Within DFT (PBEsol), Sr₃Y₂Ag₂O₅Se₂ in I4/mmm is found to have a volume of 18.4 Å³ per atom.
Within OFR2, TiTa₅ in C2/m is found to have a volume of 17.6 Å³ per atom.
Within PET-OMat-S (machine-learned potential), LiCu₂VSe₄ in P4̄2m is found to have a volume of 24.2 Å³ per atom.
Si₃Ge₅ in Pmm2 was studied in OFR2, where its volume equals 21.5 Å³ per atom.
Experiment gives YSeF (Pnma) a volume of 21.28 Å³/atom (diffraction). Within rVV10, YSeF in P6̄m2 is found to have a volume of 18.7 Å³ per atom.
Within HISS, Mo2Sn3Sb in Fmm2 is found to have a volume of 20.1 Å³ per atom.
Sn₃Si₃N₈ in R3̄m was studied in DFT (r2SCAN), where its volume equals 10.6 Å³ per atom.
VW₃CN₃ in Pmm2 was studied in DFT (PBEsol), where its volume equals 9.7 Å³ per atom.
In the lab, SrPdSn3 (I4mm) shows a volume of 25.77 Å³/atom (diffraction). Within hybrid DFT (HSE06), SrPdSn₃ in Fmm2 is found to have a volume of 26.2 Å³ per atom.
Within r2SCAN+D4, SrCa₂Ga₄ in Immm (+1.2% (001) biaxial strain) is found to have a volume of 26.3 Å³ per atom.
Mo₆N in P3̄1m was studied in DFT (PBEsol), where its volume equals 14.0 Å³ per atom.
Within DFT (PBEsol), Co₄Al₃Ge in P4/mmm (-3% (001) biaxial strain) is found to have a volume of 11.2 Å³ per atom.
Within DFT (PBEsol), Pt₄Pd₄ZnAg in C2/m is found to have a volume of 14.8 Å³ per atom.
InAl3P2As2 in R3m (at 4 GPa) was studied in AM05, where its volume equals 21.8 Å³ per atom.
Cu₂VS₄ in P4̄2m (+2.4% (001) biaxial strain) was studied in rVV10, where its volume equals 21.6 Å³ per atom.
Within DFT (r2SCAN), Be2Zn3STe4 in R3m is found to have a volume of 24.6 Å³ per atom.
Sn₂Si₂CGe₃ in Amm2 (uniaxial strain ∥ [001]: -4.5%) was studied in DFT-LDA, where its volume equals 20.2 Å³ per atom.
Within MACE-MPA-0 (machine-learned potential), La₆Al₂O in Fm3̄m (uniaxial strain ∥ [110]: +0.75%) is found to have a volume of 28.4 Å³ per atom.
Within PBEsol+D3(BJ), BeZnTe₂ in R3m (+2.4% (0001) biaxial strain) is found to have a volume of 24.8 Å³ per atom.
Cs₂AgTaSe₄ in Fddd was studied in optPBE-vdW, where its volume equals 36.4 Å³ per atom.
ZrNiCuAl in F4̄3m was studied in SCAN, where its volume equals 14.3 Å³ per atom.
Ni₆BiSb in Cmmm was studied in DFT (r2SCAN), where its volume equals 13.1 Å³ per atom.
Within PET-MAD-S 1.6+D3(BJ) (machine-learned potential), HgZn₄Se₂Te₃ in R3m is found to have a volume of 27.0 Å³ per atom.
ZrZnAlIn in Pmmm was studied in hybrid DFT (HSE06), where its volume equals 18.4 Å³ per atom.